Computed values

| Formula | Symmetry | Case | Functional | Remark | Result | measured |
|---|---|---|---|---|---|---|
| SrCu2O3 | Pmmn | - | DFT (PBEsol) | - | electronic DOS in a window of about ±0.4 eV centered on the Fermi energy 0.326 states/eV per atom | - |
| GaAl2 | C2/m | (100) surface, 14.0 Å film | r²SCAN+D3(BJ) | doubtful | electronic DOS in a window of about ±0.2 eV centered on the Fermi energy 0.353 states/eV per atom | - |
| ordered Hf0.2Ti0.8N | C2/m | P replacing N (next to 2 Hf and 4 Ti), 1 in 15 | DFT (PBE) | doubtful | energy of substitution 3.59 eV | - |
| Al4GeO8 (001) | C2/m | 7.6 Å film | LAK | - | E_vac − E_CBM 4.19 eV | - |
| fcc La | - | neutral O interstitial, 36-atom cell, from the pure elements | WC | doubtful: it includes the strain energy of another functional's geometry | defect formation energy -5.57 eV | - |
| In3GaTe3Se | Immm | - | SevenNet-l3i5 (machine-learned potential) | - | heat of formation -0.30 eV per atom | - |
| β1-Ni3Si (111) | - | 8.0 Å film | DFT (PBEsol) | - | E_vac − E_F 5.08 eV | - |
| SnGeSi (100) | Imm2 | 8.2 Å film, hydrogen-capped | DFT (PBEsol) | - | calculated E_g^dir 0.874 eV | - |
| ordered Si2.5Ge1.5C | Cm | Ga replacing Si (site 3 of 5), 1 in 15 | GFN1-xTB (tight binding) | - | electronic DOS in a window of about ±0.4 eV centered on the Fermi energy 0.122 states/eV per atom | - |
| ordered Sc0.5In0.5N | - | thin film exposing the (11-20) face, about 7 Å thick, with Y for the outermost Sc | HSEsol | - | E_vac − E_CBM 2.69 eV | - |
| In2GaAlN4 | P21 | neutral Al self-interstitial, 32-atom cell | DFT-LDA | - | calculated largest energy gap near the Fermi level 0.645 eV; calculated HOMO-LUMO gap 0.000 eV | - |
| ZrNb3C4 | R-3m | - | r2SCAN meta-GGA | - | electronic DOS in a window of about ±0.4 eV centered on the Fermi energy 0.321 states/eV per atom | - |
| monoclinic Li2MnO3 | - | - | DFT-LDA | - | maximum site-projected spin moment 2.273 μB | ordered moment 2.345 μB (for Mn, 6 K, neutron powder diffraction) |
| RuPt (11-20) | P-6m2 | 9.6 Å film | r2SCAN meta-GGA | - | electronic DOS in a window of about ±0.2 eV centered on the Fermi energy 1.428 states/eV per atom | - |
| ordered FeS0.5Se0.5 | P4mm | 2D sheet, 1 layer | MACE-MPA-0 (machine-learned potential) | doubtful: it includes the strain energy of another functional's geometry | heat of formation -0.38 eV per atom | - |
| Ti3Cr2N5 | C2/m | - | PET-OMat-S (machine-learned potential) | - | heat of formation -1.24 eV per atom | - |